Simulation summary

## VNi3Se4 (P-42m), +1% biaxial strain in the (001) plane
PET-OMat-S (machine-learned potential) results
volume: 19.8 Å³/atom

## ZrWS3Se (Pm)
r²SCAN+rVV10 results
volume: 20.6 Å³/atom

## Mg4Rh2CoAu (R-3m)
SevenNet-0 (machine-learned potential) results
volume: 15.5 Å³/atom

## Co8InSiAl6 (Fmmm), in the ferromagnetic phase
DFT-PBEsol results
volume: 11.6 Å³/atom

## LiSr2AuO4 (P4/mmm), -1% biaxial strain in the (001) plane
DFT-r2SCAN results
volume: 13.7 Å³/atom

## La2AsPO8 (I-4), ε_[100] = -1%, uniaxial
DFT-r2SCAN results
volume: 12.8 Å³/atom

## rhombohedral Al4C3
DFT-PBEsol results
volume: 11.5 Å³/atom
measured: volume 11.42 Å³/atom (diffraction)

## Au5Zn4Ge (P4/mmm), pressure: 4 GPa
DFT-PBEsol results
volume: 15.4 Å³/atom

## IrAgCu2Ga4 (P3m1)
MACE-MPA-0 (machine-learned potential) results
volume: 15.8 Å³/atom

## hexagonal NbB2
DFT-HSE06 results
volume: 9.1 Å³/atom

## ScPt6Ag (P4/mmm), (001) plane strained biaxially by -0.8%
r²SCAN+SOC results
volume: 15.6 Å³/atom

## TaPd5Zn4 (P4/mmm)
DFT-HSE06 results
volume: 14.5 Å³/atom

## MgTi3Ru4 (R-3m), (0001) plane strained biaxially by +2%
DFT-HSE06 results
volume: 14.6 Å³/atom

## ZrAs2O6F2 (P-3m1), ε_[0001] = -1.2%, uniaxial
HSE06+D3 results
volume: 15.3 Å³/atom

## Cs2MoBr5I (I4mm), (001) plane strained biaxially by -2.25%
DFT-PBEsol results
volume: 33.8 Å³/atom

## Ba2N6BrCl (Pm)
DFT-HSE06 results
volume: 20.3 Å³/atom

## Ga3B3As4Sb2 (P3m1), (0001) plane strained biaxially by -2.4%
GAM results
volume: 20.0 Å³/atom

## CoNi2Zn (P4/mmm)
DFT-PBEsol results
volume: 11.0 Å³/atom

## AgGe2Te3 (C2/c), +2% biaxial strain in the (010) plane
CHGNet 0.3.0 (machine-learned potential) results
volume: 26.8 Å³/atom

## CH4N2O (P2_12_12), pressure: 0.5 GPa
vdW-DF3-opt2 results
volume: 7.8 Å³/atom

## Ge7Se6Te (C2/m), pressure: 6 GPa
WC results
volume: 21.2 Å³/atom

## GaAs5 (Cc), pressure: 6 GPa
optB88-vdW results
volume: 20.9 Å³/atom

## SrCa4MgO6 (C2/m)
DFT-PBEsol results
volume: 13.5 Å³/atom

## Ta3O8 (Pmma), ε_[010] = +0.75%, uniaxial
DFT-HSE06 results
volume: 13.5 Å³/atom
measured: unstrained Ta3O8 (Pmma): volume 13.02 Å³/atom (diffraction)